Simulation summary

Q: What does r2SCAN give for In$_{3}$Ni$_{5}$ (Cmmm, orthorhombic)?
A: The longest distance from Ni to its first shell of neighbours is 2.828 Å.

Task: estimate the GW (G0W0@r²SCAN) result for rhombohedral CuScO$_{2}$ (+3% equibiaxial strain in (0001)).
Answer: theoretical smallest direct gap 3.445 eV
In experiments on unstrained CuScO2 (3-layer polytype, R-3m), the optical gap is 3.88 eV (powder, UV-vis absorption spectra).

Task: estimate the HSE06+D3 result for MoSe$_{2}$ (P$\bar{6}$m2, hexagonal).
Answer: theoretical smallest direct gap 1.984 eV and hole mass (harmonic mean over directions) 1.016 m_e
Measurements on MoSe2 (P63/mmc) find a smallest direct gap of 1.47 eV (single crystal, optical absorption). Measurements on MoSe2 (phase not stated) find a hole mass of 0.75 m_e (monolayer, spin-resolved, heavier of two spin-split valence bands).

Q: What does HSE06 give for MnRh2SO8 (P2/m)?
A: The largest spin moment on one atom is 3.022 μB.

Task: estimate the HISS result for V7Ru (Im-3m).
Answer: volume 12.8 Å³ per atom

Q: What does r2SCAN give for NaLi2AcBi2 (P-3m1) (on the lattice of NaLi2AcSb2)?
A: The theoretical band gap is 0.56 eV.

Task: estimate the HSE06+D3 result for PtZrS$_{4}$ (P2/m, monoclinic) (uniaxial strain ε = +0.5% along [001]).
Answer: theoretical band gap 1.48 eV

Q: What does HSE06 give for InAl$_{2}$GaAs$_{2}$Bi$_{2}$ (Cm, monoclinic) (in the InAl$_{2}$GaAs$_{2}$Sb$_{2}$ lattice)?
A: The theoretical smallest direct gap is 0.449 eV and the median energy of the optical transitions is 3.819 eV.

Q: What does HSE06+D3 give for F (R$\bar{3}$m, rhombohedral) (at 6 gigapascals) (remark: doubtful: two programs disagree under rVV10)?
A: The mean electron mass is 1.19 electron masses.

Task: estimate the HSE06 result for Si2CP4 (Aea2) (+1.8% shear strain between [010] and [100]).
Answer: theoretical band gap 0.51 eV

Q: What does r2SCAN give for VMg$_{5}$O$_{6}$ (C2/m, monoclinic)?
A: The energy of formation is -2.89 eV per atom.

Q: What does PBEsol give for In4Al2Sb3As3 (P-4m2) (+2.4% biaxial strain in the (001) plane)?
A: The energy relative to the unstrained cell is 7.151 meV/atom and the mean in-plane stress, positive in tension is 1.559 GPa.